DFT results

With HSEsol, we obtain for D023 HfAl₃ an enthalpy of formation of -0.46 eV/atom. In experiments on it, the formation enthalpy is -148 kJ/mol, or -0.3835 eV/atom (powder, 300 K, high-temperature direct drop calorimetry).

Calculations on NbSe3 [P21/m] with PBE+D3 yield an enthalpy of formation of -0.70 eV/atom.

With PBE0, we obtain for lacunar spinel GaNb₄S₈ an enthalpy of formation of -1.17 eV/atom.

Calculations on NbCo₃ [P6₃mc, no. 186] with hybrid DFT (HSE06) yield an enthalpy of formation of 0.00 eV/atom. Measurements on NbCo3 (phase not stated) find a formation enthalpy of -14.1 kcal/mol, or -0.153 eV/atom (298 K).

Calculations on LiMnPO4 [Pnma] with RPBE yield an enthalpy of formation of -1.99 eV/atom.

Calculations on Cr₃B₄ [Immm, no. 71] with revTPSS yield an enthalpy of formation of -0.51 eV/atom. As measured, it has a formation enthalpy of -281.2 kJ/mol (orthorhombic, 298 K).

Calculations on rock salt VN with vdW-DF2 yield an enthalpy of formation of -0.92 eV/atom. As measured, VN (Fm-3m) has a formation enthalpy of -1.12 eV/atom (cubic).

Calculations on cubic Li₂S with PET-OMATPES (a learned potential that was trained on r2SCAN), at its own relaxed structure and not DFT's yield an enthalpy of formation of -1.53 eV/atom. In experiments on Li2S (Fm-3m), the formation enthalpy is -441.4 kJ/mol, or -1.525 eV/atom (298.15 K).

With BLYP, we obtain for alunite (KAl₃(SO₄)₂(OH)₆) an enthalpy of formation of -1.82 eV/atom. In the lab, it shows a formation enthalpy of -5169.8 kJ/mol (alunite, 298 K, synthetic, almost stoichiometric).

Calculations on Ni3V2O8 [Cmce] with LAK yield an enthalpy of formation of -2.13 eV/atom.

With vdW-DF2, we obtain for Ba₂GdInTe₅ [Cmc2₁, no. 36] an enthalpy of formation of -1.38 eV/atom.

Calculations on Zr₂Ag [I4/mmm, no. 139] with r2SCAN+D3 yield an enthalpy of formation of -0.10 eV/atom.

Calculations on NbI₅ [P-1, no. 2] with DFT (r2SCAN) yield an enthalpy of formation of -0.55 eV/atom. In experiments on NbI5 (phase not stated), the formation enthalpy is -268.6 kJ/mol, or -0.464 eV/atom (298 K).

With DFT (r2SCAN), we obtain for α-NbO₂ [I4₁/a, no. 88] an enthalpy of formation of -2.80 eV/atom. Measurements on NbO2 (I41/a) find a formation enthalpy of -799.3 kJ/mol (298 K).

Calculations on BaTiSi3O9 [P-6c2] with MS2 yield an enthalpy of formation of -3.02 eV/atom.

With BEEF-vdW, with its ensemble's spread, we obtain for B2 ScRh [Pm-3m, no. 221] an enthalpy of formation of -1.03 eV/atom. In the lab, ScRh (Pm-3m) shows a formation enthalpy of -189 kJ/mol, or -0.979 eV/atom.